Computed values

CaK2I3Br in Cm, #8 | DFT (r2SCAN) | mean electronic relative permittivity 3.099 | long-wavelength refractive index (mean over directions) 1.760
CuPdSn8 in C222 | DFT (r2SCAN) (remark: without LO-TO splitting) | top optical phonon 153 cm⁻¹
BAl2N3 in Cc, #9 | DFT (PBEsol) | volume 9 Å³ per atom
Mo6IrAl in Pm-3 | hybrid DFT (HSE06) (remark: doubtful) | density of states within about 0.2 eV of the Fermi level 0.580 states/eV per atom
Pb4HgS5 in R-3m, #166 | DFT-LDA | volume 24 Å³ per atom
ordered In0.6Al0.4As in R3m, #160, +4.5% uniaxial deformation along [0001] | DFT (PBEsol) | volume 27 Å³ per atom
Nb6C2ON3 in Cm, #8, (001)-plane biaxial strain: +2.4%, cell clamped out of plane | DFT (PBEsol) | lowest optical phonon at the zone centre (negative if imaginary) 174.0 cm⁻¹
As5P3 in P3m1, #156, +1% uniaxial deformation along [11-20] | rVV10 | lowest optical phonon at the zone centre (negative if imaginary) 77.79 cm⁻¹
SrMgSe2 in R-3m | SCAN (remark: doubtful: it includes the strain energy of another functional's geometry) | energy of formation -1.8 eV per atom
ZnLi2SiSe4 in I-4, #82, keeping the Li2CdSiSe4 lattice | DFT (PBEsol) | lowest optical phonon at the zone centre (negative if imaginary) 65.83 cm⁻¹
CoScSi in P4/nmm, #129, keeping the LuCoSi lattice | optB88-vdW+U | density of states within about 0.2 eV of the Fermi level 0.797 states/eV per atom
InHgSe in P-6m2, #187 | MACE-MPA-0 (machine-learned potential) | lowest optical phonon at the zone centre (negative if imaginary) 11.58 cm⁻¹
AlIn2ScN4 in Cmmm, #65 | DFT (PBEsol) | shear modulus (Hill average) 118.0 GPa | Young's modulus (Hill average) 296.3 GPa | Poisson's ratio (Hill average) 0.255 | longitudinal speed of sound in a polycrystal 7.382 km/s | transverse speed of sound in a polycrystal 4.231 km/s
ordered Ge0.5Si0.5C in R3m, #160, at 5 GPa | PET-OMAD-S+D3(BJ) (machine-learned potential) | mean lattice thermal conductivity at 300 K 216.6 W/(m K) | lattice thermal conductivity across the c axis at 300 K 246.7 W/(m K) | lattice thermal conductivity along the c axis at 300 K 156.4 W/(m K) | mean lattice thermal conductivity at 300 K with a single isotope of each element 296.4 W/(m K)
InRhIrTa in I-4m2, #119 | DFT (r2SCAN) | resistivity at 300 K 39 μΩ cm
RuIrO4 in P-421m, #113, (2+2) SL | DFT-LDA | volume 10 Å³ per atom
RbNaNb2O6 in Pm | MACE-MPA-0 (machine-learned potential) | volume 14 Å³ per atom
SnCu2BeSe2S2 in C2, #5 | DFT (PBEsol) | transverse speed of sound in a polycrystal 2.538 km/s | elastic Debye temperature 314.2 K
CuAg2Pt3 in P-3m1, #164, uniaxially strained by +2% along [11-20], zero transverse strain | HSE12s | calculated band gap 0.0 eV
TlRbS in P3m1, #156 | rSCAN (remark: doubtful: it includes the strain energy of another functional's geometry) | energy of formation -0.8 eV per atom
Nb3Te in Pm-3n | DFT (PBEsol) | energy of formation -0.2 eV per atom
Cu2ZnSnSe4 in I-42m, +1% biaxial strain in the (110) plane | PET-OMAD-S (machine-learned potential) | lowest optical phonon at the zone centre (negative if imaginary) 59.87 cm⁻¹
NiCo4Sc5 in P4/mmm, #123 | PET-OMat-S (machine-learned potential) | lowest optical phonon at the zone centre (negative if imaginary) 63.65 cm⁻¹
InGa3N4 in Amm2 | DFT (PBEsol) | volume 12 Å³ per atom
Ca3Au2 in P-3m1 | DFT (PBEsol) | resistivity times mean free path, ρλ (in the basal plane) 19.78 10⁻¹⁶ Ω m² | resistivity times mean free path, ρλ (along c) 14.65 10⁻¹⁶ Ω m² | Poisson's ratio (Hill average) 0.333 | longitudinal speed of sound in a polycrystal 3.151 km/s | transverse speed of sound in a polycrystal 1.577 km/s | elastic Debye temperature 175.4 K
Zn3Hg2S3Te2 in R3m, #160 | MACE-MPA-0 (machine-learned potential) (remark: without LO-TO splitting) | top optical phonon 280 cm⁻¹
BiLi3Te4 in Cmmm, #65 | HISS | density of states within about 0.2 eV of the Fermi level 0.146 states/eV per atom
SnNi2Cu in P4/mmm, #123 | DFT (PBEsol) (remark: doubtful: the cell and its end members may not have kept one structure) | energy of mixing from Ni3Sn and Cu3Sn in the Pm-3m structure -8.832 meV/atom
ZnAl2Se4 in I-42m | DFT (r2SCAN) | volume 24 Å³ per atom [measured: ZnAl2Se4 (I-4): volume = 23.58 Å³/atom (diffraction)]
Cu4NiPd in P4/mmm, #123 | DFT (PBEsol) | resistivity at 300 K 3 μΩ cm
Ag2SrS2 in I41/amd, #141 | DFT (r2SCAN) | hole mass (harmonic mean over directions) 0.509 m_e
Mg4Ra2Se3S3 in C2, #5 | PET-MAD-S 1.6 (machine-learned potential) | transverse speed of sound in a polycrystal 2.477 km/s | elastic Debye temperature 277.2 K